{"formula": "Ru: the Ru(0001) surface with 3 N and 3 H added, and 1 Ru removed, structure 73a78e", "xc": "Our DFT code (PBEsol)", "energy relative to the starting structure [eV]": -0.26}
{"formula": "GaSb with Cd impurities at 10^20.3 cm⁻³, grown at 700 °C under conditions corresponding to 0.8 on a scale from anion-poor (0) to anion-rich (1)", "xc": "HSE (33% exact exchange) defect energies in mass action", "log10 hole carrier concentration (cm-3)": 20.29, "log₁₀ of the solute saturation concentration in cm⁻³": 20.06, "dopant supersaturation [eV]": 0.138}
{"formula": "beta-O2Sb", "case": "H at an interstitial site (H_i)", "xc": "the study of a defect (r2SCAN, against HSE06's band edges)", "defect formation energy at mid-gap under the most favorable growth conditions [eV]": 0.28}
{"formula": "BKO4Si", "sg": "#173", "xc": "DFT-HSE06", "computed energy band gap [eV]": 7.32}
{"formula": "Bi2Er2Ni", "sg": "#115", "xc": "DFT-r2SCAN", "remark": "4f moments left out", "magnetization M [μB/atom]": 0.00}
{"formula": "PrFeB4", "sg": "Pbam", "xc": "DFT-r2SCAN", "remark": "4f moments left out", "magnetization M [μB/atom]": 0.33}
{"formula": "AgMgPt7", "sg": "#149", "xc": "DFT-PBE", "D_calc [g/cc]": 17.51, "cohesive energy [eV per atom]": 5.00, "electronic density of states at the Fermi level N(EF) [per eV per atom]": 0.90}
{"formula": "Ca2DySi3", "sg": "#63", "xc": "DFT-r2SCAN", "D_calc [g/cc]": 3.97, "energy above the convex hull of competing phases [meV per atom]": 29, "electronic density of states at the Fermi level N(EF) [per eV per atom]": 0.41}
{"formula": "PbO", "sg": "P63mc", "xc": "r2SCAN+rVV10", "average volume per atom [Å^3/atom]": 21.1, "experiment": "PbO (P4/nmm): volume 19.84 Å³/atom (diffraction)"}
{"formula": "GeK2Pd3", "sg": "#166", "xc": "DFT-r2SCAN", "average volume per atom [Å^3/atom]": 19.8}
{"formula": "Cs3IrF6", "sg": "C2/m", "xc": "DFT-HSE06", "computed Eg (direct) [eV]": 4.74}
{"formula": "PtBe5", "sg": "F-43m", "case": "(100) surface", "xc": "r2SCAN+rVV10", "E_vac − EF [eV]": 4.70}
{"formula": "ScCu2", "sg": "I4/mmm", "xc": "DFT-r2SCAN", "D_calc [g/cc]": 6.42, "cohesive energy [eV per atom]": 4.18, "electronic density of states at the Fermi level N(EF) [per eV per atom]": 0.36}
{"formula": "F–Si–O–Si(NH)–Br dimer structure under −1% strain", "xc": "VASP (PBE, half hole)", "O 1s core-level shift [eV]": -0.75, "Si 2p binding energy shift of the left atom [eV]": 1.96}
{"formula": "Lu2MgTe4", "sg": "#227", "case": "H at an interstitial site (H_i)", "xc": "the study of a defect (r2SCAN+rVV10, against HSE06's band edges)", "defect formation energy at mid-gap under the most favorable growth conditions [eV]": 1.74}
{"formula": "GeLaPd(110)", "sg": "#109", "xc": "DFT-r2SCAN", "surface energy σ [J m⁻²]": 1.09}
{"formula": "Cl13CsLi4Pb2", "sg": "#2", "xc": "r2SCAN+rVV10", "heat of formation [eV per atom]": -1.55}
{"formula": "chabazite-type SiGeO4 with 0 bridging CH2 groups", "xc": "Our DFT code (rVV10)", "elastic modulus under isotropic strain [GPa]": 23.7, "static relative permittivity": 3.62, "H2O binding energy [kJ mol⁻¹]": 44.1}
{"formula": "BaSrSnO4", "sg": "I4mm", "xc": "r2SCAN+rVV10", "heat of formation [eV per atom]": -2.69}
{"formula": "BaAgP7", "sg": "P21/m", "xc": "DFT-HSE06", "computed Eg (direct) [eV]": 1.91}
{"formula": "KCaP", "sg": "Pnma", "xc": "an estimate of Eu²⁺'s light (r2SCAN+U ΔSCF and a learned potential's force constants)", "estimated energy difference between the Eu(II) absorption and emission maxima [eV]": 0.26, "predicted full width at half maximum of Eu²⁺ emission at room temperature [meV]": 201}
{"formula": "GeH3(CN) model", "xc": "VASP (PBE-MBD)", "Vm [cm³/mol]": 50.4, "D_calc [g/cc]": 2.02}
{"formula": "Au2BaS4Sn", "sg": "#23", "xc": "r2SCAN+rVV10", "heat of formation [eV per atom]": -0.87}
{"formula": "YScZr3Te", "sg": "Cmcm", "xc": "DFT-r2SCAN", "average volume per atom [Å^3/atom]": 24.5}